tetragonal In2CdO4 (I4/mmm), 4 GPa by SevenNet-0 (machine-learned potential) => V/N 13.1 A^3/atom [lab value: In2CdO4 (Fd-3m) at ambient pressure: volume = 13.75 Å³/atom (diffraction)]
tetragonal BaAl4 (I4/mmm) by PET-OMat-S (machine-learned potential) => V/N 23.8 A^3/atom
wurtzite-derived Zn3MoN4 by DFT (PBEsol) => V/N 12.0 A^3/atom [lab value: volume = 12.33 Å³/atom (295 K, diffraction)]
monoclinic ordered PtTe0.5Se1.5 (P2/m), biaxially strained by +1% in the (001) plane by PBE+D3(BJ) => V/N 21.0 A^3/atom
cubic manganese(II) telluride (MnTe) (Fm-3m), spin-restricted by DFT (PBEsol) => V/N 17.7 A^3/atom [lab value: MnTe (P63/mmc): volume = 26.62 Å³/atom (diffraction)]
rhombohedral ordered Ga0.5Al0.5N (R-3m) by PET-OMAD-S (machine-learned potential) => V/N 8.9 A^3/atom
tetragonal ordered InSb0.5As0.5 (P-4m2), uniaxial strain ε = +3% along [001] by DFT (PBE) => V/N 33.3 A^3/atom
alpha-vanadia, biaxially strained by +1.5% in the (100) plane by DFT (PBE) => V/N 13.6 A^3/atom [lab value: unstrained V2O5 (Pmmn): volume = 12.91 Å³/atom (diffraction)]
hexagonal close-packed iridium by MEAM (force field) => V/N 14.2 A^3/atom [lab value: Ir (Fm-3m): volume = 14.15 Å³/atom (diffraction)]
trigonal C5Si7 (P3m1), 3 GPa by MEAM (force field) => V/N 11.5 A^3/atom
ZrWP2O2 (Cm) by DFT (PBE) => V/N 18.9 A^3/atom
rhombohedral ordered ZnSe0.5Te0.5 (R3m) by MACE-MPA-0 (machine-learned potential) => V/N 26.7 A^3/atom
BaCdPF (P4/nmm) by DFT (PBEsol) => V/N 21.6 A^3/atom
trigonal PbGeP2 (P3m1), biaxially strained by -3.6% in the (0001) plane by PBE+D3(BJ) => V/N 25.2 A^3/atom
tetragonal GeBi2Te4 (I-4m2) by PET-MAD-S 1.6 (machine-learned potential) => V/N 33.7 A^3/atom [lab value: GeBi2Te4 (R-3m): volume = 29.61 Å³/atom (diffraction)]
rhombohedral CdSn3S4 (R-3m), uniaxial strain ε = -1.5% along [0001] by DFT (PBE) => V/N 23.9 A^3/atom
monoclinic RhCoAu2 (C2/m) by SevenNet-l3i5 (machine-learned potential) => V/N 15.6 A^3/atom
monoclinic FeCdSb2S2 (Pm) by SevenNet-l3i5 (machine-learned potential) => V/N 21.0 A^3/atom
orthorhombic Na9Ga4 (Cmcm), biaxially strained by -1.5% in the (001) plane by DFT (r2SCAN) => V/N 25.2 A^3/atom
tetragonal ordered BaHf0.5Zr0.5P2 (P4mm), biaxially strained by -1% in the (001) plane by PET-OMAD-S (machine-learned potential) => V/N 27.2 A^3/atom
monoclinic ordered Hg0.5Zn0.5Se (C2/m) by r2SCAN+D3(BJ) => V/N 21.7 A^3/atom
monoclinic WPtS4 (P2/m) by r2SCAN+rVV10 => V/N 19.1 A^3/atom
orthorhombic zinc germanium dinitride (ZnGeN2) (Ima2) by PET-OMAD-S (machine-learned potential) => V/N 13.3 A^3/atom [lab value: ZnGeN2 (Pna21): volume = 11.40 Å³/atom (diffraction)]
cubic LaCd3 (Fm-3m), 3 GPa by DFT (PBEsol) => V/N 23.1 A^3/atom
Ag2Cu2Al (R3m) by EAM (force field) => V/N 15.1 A^3/atom
rock salt mercuric telluride by PET-MAD-S 1.6 (machine-learned potential) => V/N 28.4 A^3/atom [lab value: HgTe (F-43m): volume = 34.01 Å³/atom (diffraction)]
AuAg (P-6m2) by DFT-LDA => V/N 16.5 A^3/atom
orthorhombic Ni2Te2O9 (Fdd2) by PBE+U => V/N 12.8 A^3/atom
monoclinic MgSn2O3 (P21/m) by PET-OMat-S+D3(BJ) (machine-learned potential) => V/N 17.0 A^3/atom
Cs2NaInI6 (P4/mmm), at 0.5 GPa by DFT (PBEsol) => V/N 42.0 A^3/atom
L10 MnGa by DFT (PBE) => V/N 13.4 A^3/atom
RuNiGe4 (R-3m) by PET-OMAD-S (machine-learned potential) => V/N 15.8 A^3/atom